| compound | space group | case | theory | result | experiment |
|---|---|---|---|---|---|
| ordered Sn0.5Ge1.5SiN4 | Pm | - | GGA-PBE | lattice parameter a 8.046 angstrom; lattice constant b 3.095 angstrom; lattice constant c 8.133 angstrom | - |
| simple cubic germanium | Pm-3m | point defect Bi_{Ge}, site fraction 1/32 | r²SCAN | lattice parameter a 2.700 angstrom; ⟨d⟩ from the doped site to its 6 NNs 2.860 angstrom; ΔV_atom/V_atom 2.471 % | - |
| AlInN2 | R3m | - | GGA-PBEsol | lattice parameter a 3.300 angstrom; lattice constant c 16.39 angstrom; density 5.471 g/cm³; average distance from each atom to its closest neighbor 1.951 angstrom; average nearest-neighbor distance around Al (CN = 4) 1.953 angstrom | - |
| Ru3TaTi2 | Cmmm | - | GGA-PBEsol | lattice parameter a 6.153 angstrom; lattice constant b 18.46 angstrom; lattice constant c 3.085 angstrom; density 10.99 g/cm³; average distance from each atom to its closest neighbor 2.659 angstrom; average nearest-neighbor distance around Ta (CN = 8) 2.679 angstrom | - |
| GeSiN2O | Cm | - | GGA-PBE | lattice parameter a 5.678 angstrom; lattice constant b 9.171 angstrom; lattice constant c 5.037 angstrom | - |
| normal spinel zinc orthostannate | - | - | GGA-PBE | lattice parameter a 8.769 angstrom | a = 8.627 Å (cubic) |
| HfWTi2O8 | Cmm2 | - | GGA-PBE | lattice parameter a 6.658 angstrom; lattice constant b 6.771 angstrom; lattice constant c 6.113 angstrom | - |
| SbNiO3 | R3 | Cl substituting for O (site 2 of 2), 1 in 24 | GGA-PBE | lattice parameter a 5.373 angstrom; lattice constant c 14.99 angstrom; ⟨d⟩ from the doped site to its 4 NNs 2.605 angstrom; ΔV_atom/V_atom 5.057 % | - |
| InAl4Sb5 | Cm | - | r²SCAN | lattice parameter a 7.660 angstrom; lattice constant b 4.424 angstrom; lattice constant c 18.24 angstrom | - |
| Mo5Ta | Cmmm | - | r²SCAN | lattice parameter a 4.498 angstrom; lattice constant b 13.46 angstrom; lattice constant c 3.176 angstrom | - |
| Sc2Ge2S5 | P-3m1 | point defect As_{S} (next to 3 Ge and 3 Sc), site fraction 1/20 | rev-vdW-DF2 | lattice parameter a 3.751 angstrom; lattice constant c 15.24 angstrom; ⟨d⟩ from the doped site to its 6 NNs 2.707 angstrom; ΔV_atom/V_atom -0.141 % | - |
| CFTS | Fmm2 | - | GGA-PBEsol | lattice parameter a 7.606 angstrom; lattice constant b 7.607 angstrom; lattice constant c 10.50 angstrom | - |
| ordered LiCl0.6Br0.4 | R-3m | point defect I_{Br}, site fraction 1/8 | DFT-LDA | lattice parameter a 3.651 angstrom; lattice constant c 44.51 angstrom; ⟨d⟩ from the doped site to its 6 NNs 2.739 angstrom; ΔV_atom/V_atom 1.861 % | - |
| vacancy-ordered double perovskite rubidium hexabromostannate | Fm-3m | - | r²SCAN | lattice parameter a 10.76 angstrom | a = 10.6 Å (J1_1 (K2PtCl6 type), diffraction) |
| orthorhombic CuSrO2 | - | point defect K_{Sr}, site fraction 1/8 | GGA-PBEsol | lattice parameter a 3.609 angstrom; lattice constant b 16.11 angstrom; lattice constant c 3.878 angstrom; ⟨d⟩ from the doped site to its 7 NNs 2.712 angstrom; ΔV_atom/V_atom 0.522 % | - |
| rock-salt ZrN | Fm-3m | - | GGA-PBE | lattice parameter a 4.584 angstrom; density 7.255 g/cm³; average distance from each atom to its closest neighbor 2.292 angstrom; closest atom–atom distance 2.292 angstrom | a = 4.585 Å (rocksalt, diffraction), density 7.09 g/cm³ (fcc) |